2H-CuScO2 (No. 194)
functional: MACE-MPA-0 (machine-learned potential)
mean atomic volume: 13.1 Å³/atom
experiment: volume 12.79 Å³/atom (300 K, diffraction)

CuI, two-dimensional structure
functional: revPBE+D3(BJ)
electron affinity χ: 2.41 eV

ZrAsBr, two-dimensional structure, bilayer, 180° twist, As on top of As
functional: HSE06@PBE
remark: doubtful
valence band maximum below the vacuum level: 4.72 eV

CrMoN2 (P3m1), 4 + 4 superlattice
functional: vdW-DF
remark: doubtful: it includes the strain energy of another functional's geometry
formation energy: -0.53 eV per atom

tetragonal In2AlNSb2 (No. 119)
functional: r²SCAN+D3(BJ)
remark: doubtful: the average over energy may be far from the value at the Fermi level itself, and can even change the other way
N(E) within ~0.4 eV of EF: 0.225 states/eV per atom

hexagonal HfNbC2 (No. 187)
functional: PBEsol
remark: doubtful: it includes the strain energy of another functional's geometry
formation energy: -0.60 eV per atom

hexagonal Ni2MnFe (No. 187), m/n superlattice, m = 1, n = 1
functional: PBEsol
D_calc: 9.064 g cm⁻³
mean NN distance: 2.437 Å
lattice parameter along the a axis: 2.452 Å
lattice parameter c: 8.027 Å
average nearest-neighbor distance around Fe (CN = 12): 2.466 Å
average nearest-neighbor distance around Mn (CN = 12): 2.442 Å

monoclinic PtNiGeSi (No. 6)
functional: MACE-MPA-0 (machine-learned potential)
mean atomic volume: 14.5 Å³/atom

YAlO3 (R-3c)
functional: PBEsol
directionally averaged hole effective mass (harmonic mean): 0.928 m_0

trigonal WSeS (No. 164), m/n superlattice, m = 2, n = 2
functional: LDA
calculated bandgap energy: 0.65 eV
experiment: WSeS (P3m1): optical gap 1.89 eV (film, 1 layer, 4 K, reflectance contrast and photoluminescence)

hexagonal WMoS4 (No. 187)
functional: PBE+D3(BJ)
mean electronic dielectric constant ε∞: 12.18
long-wavelength refractive index n∞ averaged over polarisation directions: 3.489

CdCl2, two-dimensional structure, 2L, θ = 180°, Cl aligned over a deeper Cl atom
functional: PBE+D3
electron affinity χ: 4.32 eV

trigonal IrNi2Cu3 (No. 156)
functional: r²SCAN
remark: doubtful: it includes the strain energy of another functional's geometry
formation energy: 0.09 eV per atom

hexagonal WSiC2 (No. 186)
functional: revPBE
N(E) within ~0.4 eV of EF: 0.450 states/eV per atom

cubic Mn3InC (No. 221)
functional: r²SCAN
magnetic moment per atom: 1.68 Bohr magnetons per atom

trigonal In6As4SbP (No. 156), m/n superlattice, m = 1, n = 1
functional: PET-OMAD-S (machine-learned potential)
Hill-averaged shear modulus GH: 23.78 GPa
isotropic Young's modulus in the Voigt–Reuss–Hill (VRH) scheme: 61.96 GPa
single-crystal elastic constant C11: 88.39 GPa
single-crystal elastic constant C12: 36.51 GPa
single-crystal elastic constant C13: 31.16 GPa
single-crystal elastic constant C33: 96.89 GPa